Simulation summary

The (10$\bar{1}$0) facet of Hf$_3$PtAl$_3$Ge$_2$ (space group P$\bar{6}$2m) (11.7-Å-thick slab) was studied in r2SCAN+SOC (remark: doubtful: it includes the strain energy of another functional's geometry), where its surface energy equals 1.34 J m⁻². Within HSE06@PBE, the (110) facet of anatase hafnium dioxide (8.4-Å-thick slab) is found to have a calculated direct band gap of 5.484 eV. Experimentally, bulk HfO2 (monoclinic, P21/c) has a smallest direct gap of 5.61 eV (powder, 300 K, diffuse reflectance). Within HSE06+D3, Nb$_3$VS$_{10}$ (space group Pm) is found to have a volume per atom of 27.9 Å³/atom. RuPt (space group P4/nmm) was studied in vdW-DF3-opt2, where its density of electronic states g(E) within roughly 0.4 eV on either side of the Fermi level equals 0.928 states/eV per atom. Within M06-SX, thortveitite-type lutetium pyrosilicate is found to have a calculated max. energy gap near E$_F$ of 6.665 eV and a calculated occupied-unoccupied gap of 6.665 eV. In the lab, it shows an optical gap of 7.15 eV (10 K, exciton peak in synchrotron VUV luminescence excitation). Te2PtS6 (space group C2/m) was studied in PET-MAD-S 1.6+D3(BJ) (machine-learned potential), where its volume per atom equals 23.2 Å³/atom. The (001) facet of CuCo$_2$As$_2$O$_8$ (space group P$\bar{1}$) (18.7-Å-thick slab) was studied in HSE06, where its average nearest-neighbor distance equals 1.745 angstrom, its slab thickness d between the centres of the outermost atoms equals 17.38 angstrom and its minimum nearest-neighbour distance equals 1.660 angstrom. Within HSE06, irarsite (IrAsS) (space group P2$_1$3) is found to have a theoretical density of 10.28 g/cm3, an average nearest-neighbor distance of 2.328 angstrom, an a of 5.783 angstrom and a mean separation ⟨d⟩ between arsenic and its 4 closest neighbors of 2.399 angstrom. In experiments on IrAsS (pyrite type, Pa-3), the density is 10.23 g/cm³ (298 K, X-ray density). The (100) surface of ScAlTa2O8 (space group Cmmm) (9.7 Å film) was studied in r²SCAN, where its ionization potential (IP) equals 6.32 eV. Within r2SCAN+rVV10, a neutral Fe-on-Cr antisite defect in Mn$_2$Cr$_3$FeO$_8$ (space group R$\bar{3}$m) (supercell of 28 atoms) is found to have a total spin magnetic moment of the cell of 10 μ_B and a highest spin magnetic moment among all atomic sites of 4.019 μ_B. The (001) facet of IrPt (space group I4$_1$/amd) (11.6-Å-thick slab) was studied in r2SCAN+SOC (remark: doubtful: it includes the strain energy of another functional's geometry), where its surface energy equals 2.51 J m⁻². Within r2SCAN+D3(BJ), Nb$_2$Pt$_2$S$_6$TeSe (space group Cm) is found to have an E$_{form}$ of -0.72 eV per atom. Within PBEsol, Ni$_2$Al (space group Pnma) is found to have a θ$_D$ from elastic constants of 480.6 K. Mg$_2$ZnCd$_3$Se$_4$Te$_2$ (space group Cm) was studied in LDA, where its volume per atom equals 27.4 Å³/atom. Within HSE06, a substitutional Cu impurity at the Sn site in SnZrCl$_6$ (space group R$\bar{3}$) (1 out of 4) (remark: doubtful: a label or description may not fit the structure that was computed) is found to have an avg. dopant–NN distance (6 neighbors) of 2.678 angstrom. Within LDA, the (101) facet of MgRu$_2$Al$_3$ (space group P4/mmm) (11.7-Å-thick slab) is found to have a density of electronic states g(E) within roughly 0.2 eV on either side of the Fermi level of 0.498 states/eV per atom.